DFT results

HISS run on Nb2PdPt5 (#21) finished: density of states within about 0.4 eV of the Fermi level = 0.324 states/eV per atom, energy of mixing from NbPd3 and NbPt3 in the I4/mmm structure = -6.401 meV/atom
SevenNet-0 (machine-learned potential) run on R-Nb2O5 (C2/m) finished: volume = 14.7 Å³ per atom [experiment: volume 14.64 Å³/atom (diffraction)]
HSE12s run on γ-SrRh2As2 finished: theoretical band gap = 0.00 eV
r²SCAN run on NiInAs (#129) finished: resistivity times mean free path, ρλ (along c) = 14.14 10⁻¹⁶ Ω m²
r2SCAN+SOC run on TiNb2RuN4 (P-3m1) finished: energy of formation = -0.92 eV per atom
r²SCAN run on Na2LiTaS4 (#111) (remark: without LO-TO splitting) finished: top optical phonon = 444 cm⁻¹
PET-OMAD-S (machine-learned potential) run on TiRhAl6 (#123) finished: energy of formation = -0.40 eV per atom
SCAN run on TaRu4Al3 (#123) finished: theoretical band gap = 0.00 eV
PET-OMat-S+D3(BJ) (machine-learned potential) run on Cd4HgS3Se2 (#44) finished: lowest optical phonon at the zone centre (negative if imaginary) = 25.70 cm⁻¹, mean lattice thermal conductivity at 300 K = 1.863 W/(m K), mean lattice thermal conductivity at 300 K with a single isotope of each element = 1.879 W/(m K)
PBEsol+DMFT run on Rb2NaNbSe4 (#121) finished: largest lasting moment of a d shell in the paramagnet = 0.058 μB, largest instantaneous moment of a d shell = 1.662 μB
r2SCAN+rVV10 run on Zr4NiCu3 (#123) finished: theoretical band gap = 0.00 eV
DFT-LDA run on FeS (iron monosulfide) (#194) finished: volume = 11.5 Å³ per atom [experiment: FeS (P-62c): volume 15.08 Å³/atom (294 K, diffraction)]
r2SCAN+D3(BJ)-ATM run on Sn3TeSe8 (#166) finished: volume = 27.2 Å³ per atom
GGA-PBEsol run on MnP-type WP (Pnma), -1% biaxial strain in the (010) plane finished: density of states within about 0.2 eV of the Fermi level = 0.383 states/eV per atom, energy relative to the unstrained cell = 4.583 meV/atom, mean in-plane stress, positive in tension = -5.233 GPa
GGA-PBEsol run on IrPdSi (F-43m) finished: bulk modulus = 232 GPa
GGA-PBEsol run on TiNi2Ge (#194) finished: density of states within about 0.2 eV of the Fermi level = 0.697 states/eV per atom, shear modulus (Hill average) = 87.57 GPa, Young's modulus (Hill average) = 227.5 GPa, elastic constant C11 = 330.1 GPa, elastic constant C12 = 152.1 GPa, elastic constant C13 = 105.2 GPa